Calculated properties

Crystal & Symmetry & lab value & Method & Result \\
\hline
rock salt MnN & Fm-3m & MnN (I4/mmm): bulk modulus 173 GPa (powder, X-ray diffraction in a diamond anvil cell) & r2SCAN & bulk modulus 204 GPa \\
CaInSn$_{2}$ & P4/mmm & - & r2SCAN & magnetization M 0.0 μB/atom \\
SiTe$_{2}$ & Fdd2 & - & r2SCAN & V/N 37 Å³/atom \\
Ag1 Al2 O4 Pt1 & P2/m & - & r2SCAN & heat of formation -2.1 eV atom⁻¹ \\
Na$_{3}$SrTa$_{4}$O$_{12}$ & Im-3 & - & r2SCAN & V/N 12 Å³/atom \\
RbBaSb & P6$_{3}$/mmc & - & DD-RSH-CAM with spin-orbit coupling & computed band-gap energy 1.0 eV \\
CoNi & Pm-3m & - & r2SCAN & calculated density 8.91 g/cm3; energy relative to competing phases 155 meV atom⁻¹; cohesive energy E$_{c}$ 4.53 eV atom⁻¹; density of states at the Fermi energy 1.04 per eV per atom \\
LiScAu$_{6}$ & Fm-3m & - & r2SCAN & heat of formation -0.4 eV atom⁻¹ \\
Te$_{3}$SeO$_{8}$ & P-1 & - & r2SCAN+D4 & magnetization M 0.0 μB/atom \\
CrGeRuO$_{6}$ & P4$_{2}$nm & - & r2SCANh & magnetization M 0.0 μB/atom \\
AlF3 & Fd-3m & AlF3 (hexagonal, R-3c): formation enthalpy -3.9136 eV/atom (298 K) & r2SCAN & heat of formation -3.9 eV atom⁻¹ \\
Na$_{2}$FeO$_{4}$ & Cmcm & Na2FeO4 (phase not stated): formation enthalpy -251 kcal/mol & r2SCAN+U & heat of formation -1.3 eV atom⁻¹ \\